With DFT-PBE, we obtain for MnGa2Se4 (I-42m) (remark: not the ground state) an atomic volume of 25.6 Å3/atom. In the lab, MnGa2Se4 (I-4) shows a volume of 24.76 Å³/atom (diffraction). Calculations on hafnium silicate (Cmmm, no. 65) with PET-OMAD-S (machine-learned potential) yield an atomic volume of 10.1 Å3/atom. In experiments on HfSiO4 (I41/amd), the volume is 10.73 Å³/atom (diffraction).